First-principles data

Sr₂AgO₂Cl in R3̄m, No. 166; DFT-HSE06; theoretical VBM–CBM gap 4.3 eV
AlB2-type NbB2 in P6/mmm; r2SCAN+rVV10; theoretical VBM–CBM gap 0.0 eV [measured: band gap 0 eV (a metal, no gap)]